MoFe2B4 (Immm): calculated and measured properties

Young's modulus: measured: 404 GPa (nanoindentation) | calculated: r2SCAN 465 GPa
Volume: measured: 8.47 Å³/atom (diffraction) | calculated: MACE-MPA-0 (machine-learned potential) 8.192 Å³/atom; SevenNet-l3i5 (machine-learned potential) 8.325 Å³/atom; SevenNet-0 (machine-learned potential) 8.337 Å³/atom; CHGNet 0.3.0 (machine-learned potential) 8.323 Å³/atom; LDA 7.957 Å³/atom; r2SCAN 8.37 Å³/atom; PET-OMat-S (machine-learned potential) 8.294 Å³/atom; PBEsol 8.104 Å³/atom; PBE 8.298 Å³/atom